At the PBEsol level, zinc indate (ZnIn₂O₄) (Pnma, orthorhombic) (under uniaxial strain of -2.4% in the [100] direction) shows a lattice constant a of 10.17 Å, a lattice constant b of 3.313 Å, a lattice constant c of 10.67 Å, a density of 6.629 g/cm³, a mean distance to the nearest neighbour of 1.993 Å and a shortest distance from O to its first shell of neighbours of 1.836 Å.
At the r2SCAN level, Mo2SiGe3 (Pm) shows a density of states within about 0.4 eV of the Fermi level of 0.114 states/eV per atom.
At the PBE level, AlBP₂ (P3m1, trigonal) shows a hole mass (harmonic mean over directions) of 0.434 m_e.
According to PBE, Ga3Al2Sb5 (R3m) has a density of 4.810 g/cm³, a mean distance to the nearest neighbour of 2.692 Å, a lattice constant a of 4.401 Å, a lattice constant c of 53.84 Å and a mean distance from the Sb site to its 4 nearest neighbours of 2.694 Å.
According to PBE, Pb₂HfZrO₆ (I4/m, tetragonal) has a hole mass (harmonic mean over directions) of 0.760 m_e.
According to PBE+D3(BJ), AsTaBr₈ (P2/m, monoclinic) has a mean distance from the As site to its 6 nearest neighbours of 2.696 Å.
According to PBE, In₆GaAlN₈ (P3m1, trigonal) has a mean electron effective mass of 0.05 electron masses.
At the LDA level, SrAu₅ (P6/mmm, hexagonal) (under uniaxial strain of -0.75% in the [0001] direction) shows a volume of 20 Å³ per atom. Experiment gives unstrained SrAu5 (P6/mmm) a volume of 21.10 Å³/atom (diffraction).
According to PET-OMAD-S (machine-learned potential), Pt2Mo-type VNi₂ ((100) in-plane biaxial strain of -1%) has a volume of 11 Å³ per atom. As measured, unstrained VNi2 (Immm) has a volume of 11.57 Å³/atom (diffraction).
According to PBE, tetragonal perovskite barium titanium oxide (+1% [001] uniaxial strain, lateral dimensions fixed) has a lowest optical phonon at the zone centre (negative if imaginary) of -123.0 cm⁻¹, a mean electronic relative permittivity of 5.829, a long-wavelength refractive index (mean over directions) of 2.414 and a birefringence (extraordinary less ordinary index) of -0.218. When unstrained BaTiO3 (P4mm) is measured, the electronic permittivity is 5.4, the refractive index is 2.365 (at 546 nm) and the size of the birefringence is 0.097 (single crystal, at 450 nm).
At the PBE level, MoHfS₄ (Cmmm, orthorhombic) shows a formation energy of -0.9 eV per atom.
According to HSE06@PBE, K2NiF4-type Sr₂ZrO₄ (under uniaxial strain of +0.5% in the [110] direction) has a calculated band gap of 5.1 eV.